Calculated properties

3R-InCuO₂, under +3.6% shear between [11-20] and [1-100] by DFT (r2SCAN) (remark: without LO-TO splitting) → highest phonon wavenumber at q = 0 (without LO–TO splitting) 672 cm⁻¹ [experiment: unstrained InCuO2 (3-layer polytype, R-3m): highest zone-centre phonon 678 cm⁻¹ (powder, Raman)]
PtZr₆Sb₂ in #189, (11-20) plane strained biaxially by +1.2% by DFT (r2SCAN) (remark: without LO-TO splitting) → highest phonon wavenumber at q = 0 (without LO–TO splitting) 219 cm⁻¹
Co4Cu5 in I4/mmm by DFT (r2SCAN) (remark: doubtful: the cell isn't fully relaxed; without LO-TO splitting) → highest phonon wavenumber at q = 0 (without LO–TO splitting) 261 cm⁻¹
CrB3 in R-3m by DFT-PBEsol (remark: without LO-TO splitting) → highest phonon wavenumber at q = 0 (without LO–TO splitting) 1006 cm⁻¹
BiZnTa in #139 by DFT (LDA) (remark: without LO-TO splitting) → highest phonon wavenumber at q = 0 (without LO–TO splitting) 197 cm⁻¹
InZnAgAu in #216 by hybrid DFT (HSE06) (remark: without LO-TO splitting) → highest phonon wavenumber at q = 0 (without LO–TO splitting) 132 cm⁻¹
tetragonal ZrO₂, under +4.5% shear between [100] and [001] by DFT (r2SCAN) (remark: without LO-TO splitting) → highest phonon wavenumber at q = 0 (without LO–TO splitting) 649 cm⁻¹ [experiment: unstrained ZrO2 (tetragonal, P42/nmc): highest zone-centre phonon 648 cm⁻¹ (powder, Raman spectroscopy)]
PbZnP₂ in #122 by PET-MAD-S 1.6 (machine-learned potential) (remark: without LO-TO splitting) → highest phonon wavenumber at q = 0 (without LO–TO splitting) 325 cm⁻¹
TiCsO₆I in #149, (0001) plane strained biaxially by -1% by DFT-PBEsol (remark: without LO-TO splitting) → highest phonon wavenumber at q = 0 (without LO–TO splitting) 673 cm⁻¹
Pb3Sn2CdTe6 in C2/m by MACE-MPA-0 (machine-learned potential) (remark: without LO-TO splitting) → highest phonon wavenumber at q = 0 (without LO–TO splitting) 107 cm⁻¹
MoSi₂ in #123, same cell size and shape as FeSi₂ by hybrid DFT (HSE06) (remark: without LO-TO splitting) → highest phonon wavenumber at q = 0 (without LO–TO splitting) 722 cm⁻¹ [experiment: unstrained MoSi2 (I4/mmm): highest zone-centre phonon 440 cm⁻¹ (Raman scattering)]
C2F6S in P21/m, at 3 GPa by rVV10 (remark: without LO-TO splitting) → highest phonon wavenumber at q = 0 (without LO–TO splitting) 1781 cm⁻¹
Cu₂CoSiSe₄ in #121 by DFT (r2SCAN) (remark: not the ground state; without LO-TO splitting) → highest phonon wavenumber at q = 0 (without LO–TO splitting) 392 cm⁻¹
Sr2HfPtO6 in C2/m, +3% biaxial strain in the (001) plane, other dimensions held by DFT-PBEsol (remark: without LO-TO splitting) → highest phonon wavenumber at q = 0 (without LO–TO splitting) 736 cm⁻¹
Al₄GeHfO₁₀ in #38, pressure: 5 GPa by DFT (r2SCAN) (remark: without LO-TO splitting) → highest phonon wavenumber at q = 0 (without LO–TO splitting) 922 cm⁻¹
ordered AlP₀.₅Sb₀.₅ in #8, same cell size and shape as Ga₂PSb by PET-OMAD-S (machine-learned potential) (remark: without LO-TO splitting) → highest phonon wavenumber at q = 0 (without LO–TO splitting) 427 cm⁻¹